First-principles data

Sn2Au2Ca (space group P21/m) | PET-OMat-S (machine-learned potential) | shear modulus (Hill average) 13.66 GPa | Young's modulus (Hill average) 38.19 GPa | Poisson's ratio (Hill average) 0.398 | longitudinal speed of sound in a polycrystal 3.020 km/s | transverse speed of sound in a polycrystal 1.245 km/s | elastic Debye temperature 142.9 K
Al3CoSc3Ge2 (space group P-62m) | DFT-PBEsol (remark: without LO-TO splitting) | top optical phonon 387 cm⁻¹
LiNa2Se3 (space group Cm) | PBEsol+D3(BJ) | hole mass (harmonic mean over directions) 1.115 m_e
NaRbO2 (space group Imm2) | DFT (LDA) | computed smallest direct gap 1.982 eV
pyrite-type SiAs2 | rev-vdW-DF2 (remark: doubtful: it includes the strain energy of another functional's geometry) | energy of formation 0.04 eV per atom [experimental value: SiAs2 (Pbam): formation enthalpy -11.1 kJ/mol, or -0.03835 eV/atom (298 K, direct synthesis drop calorimetry)]
PdPt4La (space group P-6m2) | hybrid DFT (HSE06) (remark: doubtful: it includes the strain energy of another functional's geometry) | energy of formation -0.85 eV per atom
CdSb2 (space group I4122), biaxially strained by -0.75% in the (110) plane | DFT (r2SCAN) | volume 31.8 Å³ per atom
SnHf3O8 (space group P-43m) | r2SCANh | computed band gap 5.62 eV
HfScN2 (space group R-3m) | hybrid DFT (HSE06) (remark: doubtful: it includes the strain energy of another functional's geometry) | energy of formation -2.00 eV per atom
FeB2 (space group Pnma), at 20 GPa | DFT-PBEsol (remark: without LO-TO splitting) | top optical phonon 1000 cm⁻¹
BaSrH3Br (space group C2/m) | DFT-PBEsol | longitudinal speed of sound in a polycrystal 3.771 km/s | transverse speed of sound in a polycrystal 2.159 km/s | elastic Debye temperature 267.6 K
PtFe2 (space group Cmmm) | vdW-DF2 | net moment 1.95 μB per atom